DFT results

* chalcopyrite MgSiAs2: r²SCANh calculated Eg (direct) 1.96 eV, density ρ 3.61 g/cm³, ΔE vs. competing phases -23 meV per atom [measured: optical gap = 1.83 eV (at an unstated temperature)]